Calculations on HfZrO4 (HZO) (P2_12_12_1) with r2SCAN yield an atomic volume of 11.7 Å³/atom. Calculations on Ta3Ru5 intermetallic (Pbam) with r2SCAN yield an atomic volume of 15.2 Å³/atom. Calculations on HfIn4Lu15N20H (R3m) with r2SCAN yield an atomic volume of 12.8 Å³/atom. With r2SCAN, we obtain for alpha-cristobalite silica (P4_12_12) an atomic volume of 14.3 Å³/atom. In the lab, SiO2 (P41212) shows a volume of 14.11 Å³/atom (10 K, diffraction). With r2SCAN, we obtain for Na6O7C2 (R-3) an atomic volume of 13.1 Å³/atom. With r2SCAN+rVV10, we obtain for PbCd2S3 (lead cadmium sulfide) (Pmn2_1) an atomic volume of 26.2 Å³/atom. Calculations on TiB3O6 (C2/c) with r2SCAN yield an atomic volume of 8.8 Å³/atom. With r2SCAN, we obtain for Rh4Ga4Cu6YLaO24 (Fd-3) an atomic volume of 10.0 Å³/atom.